First-principles data

Al3 O6 Sc1 (space group Cm), biaxially strained by +3.6% in the (100) plane; rigid-ion Morse (force field); ΔE vs. the undeformed cell: 21.98 meV/atom; half-trace of the in-plane stress tensor (compression negative): 9.609 GPa
Ba2 O6 Os1 Pb1 (space group Fm-3m), under an applied pressure of 3 GPa; DFT-PBEsol; electronic density of states near the Fermi level (within about 0.2 eV): 0.496 states/eV per atom; degree of spin polarisation around EF: 87.20 %; maximum local spin moment: 0.806 Bohr magnetons
WReS2Se2 (space group P-6m2); r²SCAN+D3(BJ); cell volume per atom: 19 Å3/atom
SnClF (stannous chlorofluoride) (space group P6_3/mmc); MACE-MPA-0 (machine-learned potential); cell volume per atom: 32 Å3/atom; vs experimental value: SnClF (Pnma): volume = 22.59 Å³/atom (diffraction)